Computed values

Within r2SCAN meta-GGA, CoSn4 [P4/mmm] is found to have a logarithmic volume derivative of the magnetic moment of 5.17 and a bulk modulus of elasticity of 66.0 GPa.
cubic Mn$_4$LaP$_{12}$ [Im$\bar{3}$] was studied in r2SCAN meta-GGA, where its logarithmic volume derivative of the magnetic moment equals 1.74 and its bulk modulus of elasticity equals 137 GPa.
quadruple perovskite Mn$_4$Cu$_3$BiO$_{12}$ was studied in r2SCAN+U, where its logarithmic volume derivative of the magnetic moment equals 0.79 and its bulk modulus of elasticity equals 213 GPa.
V2CrSi6 [C222] was studied in r2SCAN meta-GGA, where its logarithmic volume derivative of the magnetic moment equals 2.42 and its bulk modulus of elasticity equals 185 GPa.
Within r2SCAN meta-GGA, monoclinic IrRuV$_2$ [P2$_1$/m] is found to have a logarithmic volume derivative of the magnetic moment of 8.67 and a bulk modulus of elasticity of 266 GPa.
Within r2SCAN meta-GGA, MgNi3C [Pm-3m] is found to have a logarithmic volume derivative of the magnetic moment of 1.95 and a bulk modulus of elasticity of 188 GPa. When it is measured, the bulk modulus is 156.9 GPa (powder, synchrotron XRD in a diamond anvil cell to 32 GPa).
Within r2SCAN meta-GGA, tetragonal ZrErSb [I4/mmm] (remark: 4f moments left out) is found to have a logarithmic volume derivative of the magnetic moment of 8.39 and a bulk modulus of elasticity of 83.1 GPa.
Within r2SCAN meta-GGA, orthorhombic Co$_2$LaSiC [Cmcm] is found to have a logarithmic volume derivative of the magnetic moment of 11.0 and a bulk modulus of elasticity of 138 GPa.
Within r2SCAN meta-GGA, monoclinic FeMnY$_2$Ge$_2$C [Cm] is found to have a logarithmic volume derivative of the magnetic moment of 1.57 and a bulk modulus of elasticity of 96.3 GPa.
monoclinic Ni$_3$SbP$_4$O$_{16}$ [Pm] was studied in r2SCAN+U, where its logarithmic volume derivative of the magnetic moment equals 0.39 and its bulk modulus of elasticity equals 66.0 GPa.
orthorhombic Co$_2$SrN$_2$ [Ibam] was studied in r2SCAN meta-GGA, where its logarithmic volume derivative of the magnetic moment equals 4.36 and its bulk modulus of elasticity equals 82.9 GPa.
Within r2SCAN meta-GGA, trigonal Zn$_2$Cu$_2$Eu$_3$P$_4$ [P$\bar{3}$m1] is found to have a logarithmic volume derivative of the magnetic moment of 0.02 and a bulk modulus of elasticity of 75.3 GPa.